Calculated properties

crystal	symmetry	case	functional	remark	result	lab value
Zr$_6$CuBi$_2$	P$\bar{6}$2m, #189	-	r2SCAN meta-GGA	-	width of the hyperbolic range of photon energy 0.00 eV; chroma C* 4; lightness L* 76.4; redness a* 1; yellowness b* 4; least plasma energy over polarisations 1.70 eV	-
CaBiSe2Br	C2/m	-	r2SCAN meta-GGA	-	computed band gap 1.9 eV	-
CaPr$_2$Si$_2$	P4/mbm, #127	-	r2SCAN meta-GGA	-	resistivity at 300 K 68 μΩ cm	-
chalcopyrite silver gallium telluride	-	-	r2SCAN, static, by perturbation theory	-	powder-averaged static d 162.399 pm/V; largest static d for like polarisations 221.88 pm/V	-
MnP-type rhodium monoarsenide	-	-	r2SCAN meta-GGA	-	phonon-limited resistivity at 300 K along the best direction in r2SCAN, with any correction for spin-orbit coupling 41.27 μΩ cm	-
HfTaPt$_6$	P6$_3$/mmc, #194	-	G₀W₀@r2SCAN	-	lifetime of electrons at 2 eV by G0W0 9.6 fs; inelastic mean free path of electrons at 2 eV by G0W0 2.0 nm; inelastic mean free path of electrons at 5 eV by G0W0 0.9 nm; lifetime of holes at 2 eV by G0W0 13.0 fs; inelastic mean free path of holes at 2 eV by G0W0 4.0 nm	-
Cu$_2$CdSiTeS$_3$	Pmn2$_1$, #31	-	HSE06 hybrid DFT	-	computed band gap 1.6 eV	-
LiNO3	R-3c	(01-18) surface	r2SCAN+rVV10	-	surface energy 0.4 J/m²	-
potassium nickel(IV) periodate	P312, #149	temperature: 300	Boltzmann equation in the hybrid HSE06	-	mean lattice thermal conductivity at 300 K by the Boltzmann equation in HSE06 10.32 W/(m K); lattice thermal conductivity in its worst direction at 300 K by the Boltzmann equation in HSE06 1.56 W/(m K); ratio of the best direction's lattice thermal conductivity to the worst's at 300 K by the Boltzmann equation in HSE06 9.44; mean width of the phonons, as a share of their frequency, at 300 K by the Boltzmann equation in HSE06 0.90 %; share of the lattice thermal conductivity that is tunnelling between modes at 300 K by the Boltzmann equation in HSE06 1.00 %	-
Ag2HgSnSe2S2	C2	-	r2SCAN+rVV10	-	volume 26 Å³ per atom	-
Ir5Sn7	I4mm	-	r2SCAN meta-GGA	-	density 12.44 g/cm³; energy above competing phases 3 meV/atom; cohesive energy 5.14 eV/atom; states at Fermi level 0.35 per eV per atom	-
PbGeS$_2$	R3m, #160	-	r2SCAN+rVV10	-	density 6.22 g/cm³; energy above competing phases 120 meV/atom; cohesive energy 3.72 eV/atom	-
Mg$_8$V$_5$O$_{16}$	Cm, #8	-	r2SCAN+U	the magnetic order is undecided	largest atomic moment 1.53 μB; magnetisation 0.20 T; lead of parallel spins over the best other order -10 meV per magnetic atom	-
Pd$_2$Te	Cmc2$_1$, #36	-	r2SCAN meta-GGA	-	energy of formation -0.3 eV per atom	-
211 MAX phase Zr$_2$AlC	-	compare: mixture	LDA against the same mixture relaxed again	-	energy in LDA above the mixture of its competing phases 26 meV per atom	-
tungsten semicarbide	Pbcn, #60	-	r2SCAN meta-GGA	-	volume 12 Å³ per atom	-
Si$_2$Se	Cmcm, #63	-	r2SCAN meta-GGA	-	density 3.36 g/cm³; energy above competing phases 284 meV/atom; cohesive energy 3.93 eV/atom; states at Fermi level 0.10 per eV per atom	-
Pt$_3$SnBi$_2$	Cmcm, #63	gap: HSE06, wavelength: 248, period: 100, width: 30, height: 150	an index that was given by hand	with an index that was given by hand	wire-grid extinction ratio at 248 nm 22.2 dB; wire-grid transmittance at 248 nm 45 %; film's refractive index n at 248 nm 1.55; film's extinction coefficient k at 248 nm 2.10	-
WTc$_2$Si	Fm$\bar{3}$m, #225	-	Ziman's formula (on r2SCAN's electron-phonon coupling, with PBEsol's spin-orbit correction)	-	rise of the phonon-limited resistivity with temperature at 300 K in r2SCAN, with any correction for spin-orbit coupling 0.373 % per K	-
TiW	Cmmm, #65	-	DFT (PBEsol)	-	net moment 0.0 μB per atom	-
Sb$_4$O$_5$Cl$_2$	P2$_1$/c, #14	-	rev-vdW-DF2	-	density 4.84 g/cm³; energy above competing phases -2 meV/atom	density = 5.01 g/cm³
VCoSb	F-43m	-	r2SCAN meta-GGA	-	density 7.84 g/cm³; energy above competing phases 53 meV/atom; cohesive energy 4.16 eV/atom; states at Fermi level 0.96 per eV per atom	-
CdAl4As4S	R3m	-	r2SCAN, from the elastic constants	-	longitudinal sound speed of a polycrystal 5.59 km/s; shear sound speed of a polycrystal 3.12 km/s; Debye temperature from the elastic constants 359 K	-
ZnAlSbTe	Pmn2$_1$, #31	temperature: 300	Boltzmann equation in r2SCAN+rVV10	-	mean lattice thermal conductivity at 300 K by the Boltzmann equation in r2SCAN 15.05 W/(m K); lattice thermal conductivity in its worst direction at 300 K by the Boltzmann equation in r2SCAN 14.73 W/(m K); ratio of the best direction's lattice thermal conductivity to the worst's at 300 K by the Boltzmann equation in r2SCAN 1.06; mean width of the phonons, as a share of their frequency, at 300 K by the Boltzmann equation in r2SCAN 0.70 %; share of the lattice thermal conductivity that is tunnelling between modes at 300 K by the Boltzmann equation in r2SCAN 0.29 %	-
Tl$_3$NbSe$_4$	I$\bar{4}$3m, #217	(110) surface	r2SCAN meta-GGA	-	surface energy 0.1 J/m²	-
vanadium monotelluride	P4/nmm, #129	(001) surface	r2SCAN+rVV10	-	surface energy 0.2 J/m²	-
RbLiZnS$_2$	I$\bar{4}$m2, #119	-	r2SCAN+rVV10	-	volume 21 Å³ per atom	-
Ta5Se2	I4/mmm	-	r2SCAN+rVV10	-	energy of formation -0.5 eV per atom	-
La$_6$FeSn$_2$	Fm$\bar{3}$m, #225	-	r2SCAN meta-GGA	-	energy of formation -0.5 eV per atom	-
SrMg$_2$Bi$_2$	P$\bar{3}$m1, #164	-	r2SCAN meta-GGA	-	lattice thermal conductivity along a at 300 K by the Boltzmann equation in r2SCAN 5.31 W/(m K); lattice thermal conductivity along b at 300 K by the Boltzmann equation in r2SCAN 5.31 W/(m K); lattice thermal conductivity along c at 300 K by the Boltzmann equation in r2SCAN 4.97 W/(m K); free path beyond which half of the heat is carried at 300 K by the Boltzmann equation in r2SCAN 39.1 nm; mean lattice thermal conductivity with one isotope of each element at 300 K by the Boltzmann equation in r2SCAN 5.24 W/(m K); share of the heat-carrying phonons' scattering that is by four-phonon collisions at 300 K by the Boltzmann equation in r2SCAN 12.5 %	-
potassium nitrate phase II	-	-	r2SCAN meta-GGA	-	volume 16 Å³ per atom	volume = 15.96 Å³/atom (298 K, diffraction)
Nb$_2$N$_3$	Pnma, #62	-	r2SCAN meta-GGA	-	shear modulus 150 GPa; Young's modulus 390 GPa	-